{"formula": "TiNb(110) surface", "sg": "P4/mmm", "case": "12.1 Å thick film", "xc": "WC", "remark": "doubtful: it includes the strain energy of another functional's geometry", "E_surf [J m-2]": 2.13}
{"formula": "W3MoS6Se2", "sg": "P-6m2", "case": "neutral W vacancy (next to 6 S), 36-atom cell", "xc": "DFT-HSE06", "calculated widest DOS gap near the Fermi level EF [eV]": 0.922, "calculated gap between the highest occupied and lowest unoccupied levels [eV]": 0.922}
{"formula": "Sc₄TiIn₅(101) surface", "sg": "P4/mmm", "case": "9.3 Å thick film", "xc": "SOGGA", "magnetization M [μ_B/atom]": 0.09}
{"formula": "MnPt3O8", "case": "Sb substituting for Pt in a sheet, 1 in 9", "xc": "DFT-HSE06", "remark": "doubtful: the cell may not be fully relaxed", "EA [eV]": 6.45}
{"formula": "B2AsP", "sg": "P-4m2", "case": "neutral As vacancy, 32-atom cell", "xc": "PBEsol+D3", "remark": "doubtful: the moment doesn't fit the electron count, so bands are partly filled on this k-mesh", "net spin magnetization integrated over the cell [μ_B]": 0.877, "max. atomic spin moment ms [μ_B]": 0.159}
{"formula": "TiGeO₄", "case": "thin film exposing the (100) face, ~9 Å thick, indexed on the ordered crystal's axes", "xc": "DFT-r2SCAN", "calculated energy band gap [eV]": 2.88}
{"formula": "Au₄Cu₅Zn", "case": "thin film exposing the (100) face, slab thickness of about 13 Å, indexed in the ordered cell, Au atoms nearest the surface replaced with Ag", "xc": "DFT-HSE06", "calculated energy band gap [eV]": 0.00}
{"formula": "InGaN₂", "sg": "Pmc2₁", "xc": "HSE12", "calculated energy band gap [eV]": 2.01, "experiment": "In0.5Ga0.5N (alloy, wurtzite, P63mc): band gap = 1.75 eV (film, 295 K, optical absorption)"}
{"formula": "monoclinic gadolinia", "sg": "C2/m", "case": "Sc at the Gd position (ScGd) (site 1 of 3), 8.33% Sc doping", "xc": "DFT-PBEsol", "lattice parameter a [Å]": 13.90, "b-axis length [Å]": 3.527, "lattice parameter c [Å]": 8.645, "mean distance between the dopant and its 7 nearest neighbours [Å]": 2.382, "volume change per atom [%]": -1.758}
{"formula": "La₂O₃ (lanthana)", "sg": "R-3c", "xc": "DFT-r2SCAN", "K0 [GPa]": 107, "experiment": "La2O3 (P-3m1): bulk modulus = 102 GPa (powder, high-pressure X-ray diffraction)"}
{"formula": "Ge₂SeTe(010) surface", "sg": "Cm", "case": "4.0 Å thick film", "xc": "PET-MAD-S 1.6 (machine-learned potential)", "E_surf [J m-2]": 0.23}
{"formula": "VCr₅", "sg": "Cmmm", "case": "neutral Cr vacancy (Vac(Cr)) (next to 8 Cr), V-rich limit, 24-atom supercell", "xc": "MACE-MPA-0 (machine-learned potential)", "formation energy E_f [eV]": 3.29}